{"formula": "CGaNb2 MAX phase", "sg": "P63/mmc", "xc": "GGA-PBEsol", "density [g/cm³]": 7.832, "mean distance to the nearest neighbour [Å]": 2.329, "lattice constant a [Å]": 3.119, "lattice constant c [Å]": 13.46, "mean distance from the Ga site to its 12 nearest neighbours [Å]": 2.965, "lab value": "density 7.73 g/cm³, a = 3.13 Å (H phase (Cr2AlC type))"}
{"formula": "zinc-blende CSi", "case": "at 20 GPa", "xc": "SCAN", "volume [Å³/atom]": 9.5, "lab value": "CSi (F-43m) at ambient pressure: volume 10.35 Å³/atom (diffraction)"}
{"formula": "AlB2-type B2Hf", "sg": "P6/mmm", "case": "-1.6% uniaxial strain along [0001]", "xc": "GGA-PBEsol", "lattice constant a [Å]": 3.137, "lattice constant c [Å]": 3.393, "density [g/cm³]": 11.49, "mean distance to the nearest neighbour [Å]": 2.035, "shortest distance from B to its first shell of neighbours [Å]": 1.811, "longest distance from B to its first shell of neighbours [Å]": 1.811, "lab value": "unstrained B2Hf (P6/mmm): density 11.19 g/cm³; unstrained B2Hf (hexagonal, P6/mmm): a = 3.142, c = 3.476 Å"}
{"formula": "Mg2N2Sr", "sg": "P-3m1", "xc": "r²SCAN", "hole mass (harmonic mean over directions) [m_e]": 0.549}
{"formula": "MgZn2O3", "sg": "P3m1", "case": "+1.5% uniaxial strain along [0001], other dimensions held", "xc": "PBE0", "theoretical smallest direct gap [eV]": 3.634, "lab value": "MgZn2O3 (alloy, P63mc): band gap 3.99 eV (film, optical transmission)"}
{"formula": "B2 LaMg", "sg": "Pm-3m", "case": "+2% uniaxial strain along [001]", "xc": "r²SCAN", "phonon-limited resistivity at 300 K [μΩ cm]": 61.7}
{"formula": "CdCl2", "sg": "R-3m", "case": "+2.4% uniaxial strain along [11-20], other dimensions held", "xc": "PET-MAD-S 1.6+D3(BJ) (machine-learned potential)", "lowest optical phonon at the zone centre (negative if imaginary) [cm⁻¹]": 128.3}
{"formula": "C2SiTi", "sg": "P-4m2", "xc": "PET-MAD-S 1.6 (machine-learned potential)", "formation energy [eV/atom]": -0.21}